Simulation summary

Calculations on rhombohedral cesium copper antimonide Cs5CuSb2 in R-3m with HSEsol yield a calculated lowest direct bandgap of 1.780 eV.

With hybrid DFT (HSE06), we obtain for the (100) surface of SrTiN2 in P4/nmm (9.6 Å film) a calculated lowest direct bandgap of 2.568 eV. In experiments on bulk SrTiN2 (P4/nmm), the band gap is 1.63 eV (polycrystal, optical absorption edge).

With TM, we obtain for the (110) facet of orthorhombic ruthenium tungsten oxide RuWO5 in Amm2 (5.4 Å thick layer) a calculated lowest direct bandgap of 0.493 eV.

With hybrid DFT (HSE06), we obtain for the (100) surface of CdSn4Te5 in I4 (9.8 Å film) a calculated lowest direct bandgap of 0.965 eV.

With hybrid DFT (HSE06), we obtain for the (001) surface of Tl2CdGeS4 in I-42m (13.0 Å film) a calculated lowest direct bandgap of 0.617 eV.

With DFT (PBEsol), we obtain for monoclinic CoPS in P2_1/c a calculated lowest direct bandgap of 0.778 eV.

With hybrid DFT (HSE06), we obtain for monoclinic FePTe in P2_1/c a calculated lowest direct bandgap of 1.851 eV.

With HISS+SOC, we obtain for an atomically thin sheet of monoclinic Sb4S2SeTe3 in Cm (1-layer slab) a calculated lowest direct bandgap of 1.237 eV.

Calculations on the (11-20) facet of rhombohedral CsO3Cl in R3m (6.3 Å thick layer) with HSE06@PBE yield a calculated lowest direct bandgap of 6.787 eV.

With hybrid DFT (HSE06), we obtain for trigonal cesium thallium zinc antimonide CsTlZn2Sb2 in P-3m1 a calculated lowest direct bandgap of 1.034 eV.

With DFT (r2SCAN), we obtain for an atomically thin sheet of trigonal AlGaSeS in P-3m1 (2 monolayers) a calculated lowest direct bandgap of 2.907 eV.

Calculations on the (100) facet of tetragonal SrB2C2 in P4/mbm (10.8 Å thick layer) with HSEsol+SOC yield a calculated lowest direct bandgap of 1.605 eV.

Calculations on a sheet of Sc2Se3 in R-3m (2 layers) with r2SCAN+D3(BJ) yield a calculated lowest direct bandgap of 2.238 eV. Experimentally, bulk Sc2Se3 (Fddd) has a band gap of 2.13 eV.

Calculations on the (100) surface of GaAlSb2 in Pca21 (15.0 Å film) with DFT (PBEsol) (remark: doubtful: the gap is so narrow that the bands may be crossed or inverted) yield a calculated lowest direct bandgap of 0.282 eV.

Calculations on a slab model of the (001) surface of CsBH4 (film thickness ~14 Å, plane indexed on the ordered lattice) with HISS yield a calculated lowest direct bandgap of 7.253 eV.

With hybrid DFT (HSE06), we obtain for the (010) surface of HgZn2Te3 in Cc (19.8 Å film) a calculated lowest direct bandgap of 1.676 eV.